Crystal; Space group; Case; Theory; Remark; Result; experiment
Cu3BaO4; Cmmm; -; GGA-PBEsol; -; "unit cell dimension a 5.477 Å; lattice parameter b 10.96 Å; lattice parameter c 3.924 Å; calculated density 5.526 g/cm3; ⟨dNN⟩ 2.023 Å"; a = 5.5, b = 10.98, c = 3.92 Å (diffraction, on the paper's own axes)
Ti4AlC2Te; P-6m2; -; GGA-PBEsol; -; cell volume per atom 14 Å3/atom; -
ScHSSe; Cmc21; +2% biaxial strain in the (010) plane; rev-vdW-DF2; -; "photon energy at which the absorption coefficient reaches 10 μm⁻¹ 2.061 eV; reflectivity at 589 nm 29.28 %; RI at 589 nm 3.269; extinction coefficient at 589 nm 0.513; RI at 193 nm 1.859; extinction coefficient at 193 nm 1.280"; -
Nb3HfCN2; Imm2; -; mBEEF; doubtful: it includes the strain energy of another functional's geometry; formation enthalpy -1.0 eV per atom; -